First-principles data

| Crystal | Space group | Case | Theory | Remark | Result | experimental value |
|---|---|---|---|---|---|---|
| Hg6SSe5 | P3m1 | on the lattice of Cd6SSe5 | PET-MAD-S 1.6 (machine-learned potential) | - | shear modulus (Hill average) 12.62 GPa; Young's modulus (Hill average) 35.21 GPa; elastic constant C11 73.57 GPa; elastic constant C12 49.89 GPa; elastic constant C13 42.77 GPa; elastic constant C33 85.38 GPa | - |
| ScNbP$_{2}$Cl$_{2}$ | Pm | - | PBE+D3(BJ) | doubtful | shear modulus (Hill average) 43.10 GPa; Young's modulus (Hill average) 110.2 GPa; Poisson's ratio (Hill average) 0.278 | - |
| ordered Li$_{0.75}$Na$_{0.25}$ | Fm$\bar{3}$m | - | MACE-MPA-0 (machine-learned potential) | - | shear modulus (Hill average) 4.46 GPa; Young's modulus (Hill average) 11.73 GPa; elastic constant C11 12.31 GPa; elastic constant C12 9.62 GPa; elastic constant C44 9.36 GPa; Poisson's ratio (Hill average) 0.314 | - |
| cubic BaSnO3 | Pm-3m | - | CHGNet 0.3.0 (machine-learned potential) | - | shear modulus (Hill average) 53.75 GPa; Young's modulus (Hill average) 140.2 GPa; elastic constant C11 209.6 GPa; elastic constant C12 74.40 GPa; elastic constant C44 46.08 GPa; Poisson's ratio (Hill average) 0.304 | shear modulus = 99.9 GPa (cubic, ceramic), Young's modulus = 244 GPa (ceramic, 298 K, 95% dense), Poisson's ratio = 0.22 (cubic, ceramic, 298 K, about 95% dense, derived from measured E and G) |
| Li$_{2}$MnCo$_{3}$O$_{8}$ | R3m | - | PET-OMat-S (machine-learned potential) | - | shear modulus (Hill average) 57.49 GPa; Young's modulus (Hill average) 147.6 GPa; elastic constant C11 237.2 GPa; elastic constant C12 84.62 GPa; elastic constant C13 57.33 GPa; elastic constant C33 170.9 GPa | - |
| Mg$_{4}$Zn$_{3}$O$_{7}$ | R$\bar{3}$m | - | MACE-MPA-0 (machine-learned potential) | - | shear modulus (Hill average) 79.77 GPa; Young's modulus (Hill average) 205.1 GPa; elastic constant C11 290.6 GPa; elastic constant C12 100.2 GPa; elastic constant C13 87.25 GPa; elastic constant C33 306.6 GPa | - |
| B4 MgO | - | - | rigid-ion Morse (force field) | - | shear modulus (Hill average) 28.01 GPa; Young's modulus (Hill average) 77.74 GPa; elastic constant C11 171.6 GPa; elastic constant C12 116.5 GPa; elastic constant C13 103.4 GPa; elastic constant C33 108.8 GPa | MgO (Fm-3m): shear modulus = 130.2 GPa (experimental value quoted from Sinogeikin and Bass); MgO (cubic, Fm-3m): Young's modulus = 300 GPa (polycrystal, 293 K) |
| Fe$_{2}$CoAg | Pmmm | - | EAM (force field) | - | shear modulus (Hill average) 39.90 GPa; Young's modulus (Hill average) 108.2 GPa; Poisson's ratio (Hill average) 0.356; longitudinal speed of sound in a polycrystal 4.518 km/s; transverse speed of sound in a polycrystal 2.136 km/s; elastic Debye temperature 302.6 K | - |
| Na$_{2}$HCl | R$\bar{3}$m | - | PET-MAD-S 1.6 (machine-learned potential) | - | shear modulus (Hill average) 13.83 GPa; Young's modulus (Hill average) 34.40 GPa; elastic constant C11 41.34 GPa; elastic constant C12 16.43 GPa; elastic constant C13 10.84 GPa; elastic constant C33 42.75 GPa | - |
| Ta$_{2}$W$_{3}$CN$_{4}$ | Cm | - | PET-MAD-S 1.6 (machine-learned potential) | - | shear modulus (Hill average) 167.1 GPa; Young's modulus (Hill average) 421.9 GPa | - |
| MgZnSe2 | Cm | - | SevenNet-0 (machine-learned potential) | - | shear modulus (Hill average) 19.50 GPa; Young's modulus (Hill average) 51.84 GPa | - |
| InN | P6$_{3}$/mmc | - | GFN1-xTB (tight binding) | - | shear modulus (Hill average) 26.35 GPa; Young's modulus (Hill average) 72.88 GPa; energy relative to the wurtzite structure 363.6 meV/atom; Poisson's ratio (Hill average) 0.383 | - |